First-principles data

| formula | space group | system | functional | remark | ω_max(Γ) [cm-1] | experiment |
|---|---|---|---|---|---|---|
| CuS | F4̄3m, #216 | - | DFT (r2SCAN) | without LO-TO splitting | 274 | CuS (P63/mmc): highest zone-centre phonon = 475 cm⁻¹ (film, Raman spectroscopy) |
| Ba₂TaO₄ | I4/mmm, #139 | under 2 GPa pressure | DFT (PBEsol) | without LO-TO splitting | 576 | - |
| Ti3Ga | Pm-3n | - | DFT (PBEsol) | without LO-TO splitting | 330 | - |
| Ag₄O₃ | I4₁/amd, #141 | - | DFT (PBEsol) | without LO-TO splitting | 537 | - |